Crystal  Symmetry  Case  Method  Remark  Result  measured
antifluorite Na2Se  Fm-3m  (110) surface, 19.4 Å film  DFT-PBE  -  ionization potential 4.62 eV  -
tetragonal WSi2  I4/mmm  Ge substituting for Si, 1 in 18  DFT-PBE  -  lattice constant a 3.235 Å; lattice constant c 7.884 Å; mean distance from the doped site to its 10 nearest neighbours 2.659 Å; change in volume per atom 0.699 %  -
(110)-oriented chalcopyrite-type copper indium ditelluride surface  -  8.7 Å thin film  DFT-PBE  doubtful: it includes the strain energy of another functional's geometry  surface energy 0.26 J/m2  -
ZrOS  P213  (001) surface, 5.6 Å film  SevenNet-0+D3(BJ) (machine-learned potential)  -  surface energy 1.57 J/m2  -
Zr2TaNb5N5  Pmm2, orthorhombic  substitutional Sn impurity at the Nb site (site 4 of 5), 1 out of 10  DFT-PBE  -  density of states within about 0.4 eV of the Fermi level 0.577 states/eV per atom  -
(001)-oriented rock-salt barium monoselenide surface  -  10.0 Å thin film  DFT (r2SCAN)  -  mean distance to the nearest neighbour 3.276 Å; distance between the film's outermost nuclei 6.590 Å; shortest distance between two atoms 3.257 Å  -
rhombohedral bismuth iodide  -  two-dimensional (2D) nanosheet, 2 monolayers  HSE06@PBE  -  calculated band gap 3.18 eV  BiI3 (6-layer polytype, R-3): band gap = 2.8 eV (film, 1 layer, scanning tunnelling spectroscopy)
MgZnSe2  R3m  (11-20) surface, 4.1 Å film  DFT-PBEsol  -  mean distance to the nearest neighbour 2.401 Å; distance between the film's outermost nuclei 2.580 Å; shortest distance between two atoms 2.365 Å  -
Na2CuTiS4  P-6m2  -  r2SCAN+rVV10  -  density of states within about 0.4 eV of the Fermi level 0.518 states/eV per atom  -
(110)-oriented Hf5CN4 surface  I4/m, tetragonal  5.1 Å thin film  vdW-DF-cx  -  density of states within about 0.2 eV of the Fermi level 0.235 states/eV per atom  -
(11-20)-oriented K4ZnAs2 surface  R-3m, rhombohedral  14.2 Å thin film  PBEsol+D3(BJ)  -  electron affinity 1.88 eV  -
GeSi2  P1, triclinic  substitutional Sb impurity at the Ge site (next to 1 Ge and 3 Si), 1 out of 8  DFT-PBEsol  doubtful  substitution energy 0.88 eV  -
6R-tantalum(IV) selenide  -  two-dimensional (2D) nanosheet, 1L  PBE+D3(BJ)  -  work function 4.62 eV  TaSe2 (P63/mmc): work function = 5.5 eV (film, 4 layers, in-situ ultraviolet photoemission)
ordered Hf0.5Zr0.5SiO4  I-4m2, tetragonal  neutral vacancy on the Si sublattice (site 2 of 2), 36-atom supercell, referenced to the pure elements  DFT (LDA)  doubtful: it includes the strain energy of another functional's geometry  formation energy 15.71 eV  -
TiSnS3Se  P3m1, trigonal  substitutional Sb impurity at the S site (site 1 of 3), 1-in-12 doping, with +1.6% equibiaxial strain parallel to (0001)  HSE06+D3(BJ)  -  calculated gap between filled and empty levels 0.000 eV; net spin moment of the cell 1 μB; largest spin moment on one atom 0.299 μB  -
(010)-oriented Al6As5P surface  Cm, monoclinic  6.0 Å thin film  HSE06@PBE  -  calculated band gap 1.03 eV  -
Hf3Ge2  P4/mbm, tetragonal  neutral vacancy on the Ge sublattice, germanium-rich, 30 atoms/cell  DFT-PBEsol  -  formation energy 3.47 eV  -
ordered MgSn0.5Si0.5N2  I-4, tetragonal  substitutional In impurity at the Si site, 1-in-4 doping, with +3% equibiaxial strain parallel to (001)  PET-OMat-S (machine-learned potential)  -  substitution energy 4.83 eV  -
NbMoSSe3  P3m1  -  GFN1-xTB (tight binding)  doubtful: it relaxed to a cell whose proportions differ from the given one's by over 8%  density of states within about 0.4 eV of the Fermi level 0.557 states/eV per atom  -
Be2YTaSi2  P-3m1, trigonal  substitutional Lu impurity at the Y site, 1 out of 4  PW91  doubtful: it includes the strain energy of another functional's geometry  substitution energy 0.19 eV  -
TaSiC2  P63mc  Cr substituting for Ta, 1 in 8  DFT-PBE  -  substitution energy 0.60 eV  -
HfNbSe4  P2/m, monoclinic  two-dimensional (2D) nanosheet, 2 monolayers  DFT (LDA)  -  density of states within about 0.2 eV of the Fermi level 0.422 states/eV per atom  -
ordered BiSbSe1.5Te1.5  -  two-dimensional (2D) nanosheet  DFT (r2SCAN)  -  electron affinity 4.59 eV  -
(11-20)-oriented InGa2As2Sb surface  P3m1, trigonal  8.4 Å thin film  PET-OMAD-S (machine-learned potential)  -  surface energy 0.51 J/m2  -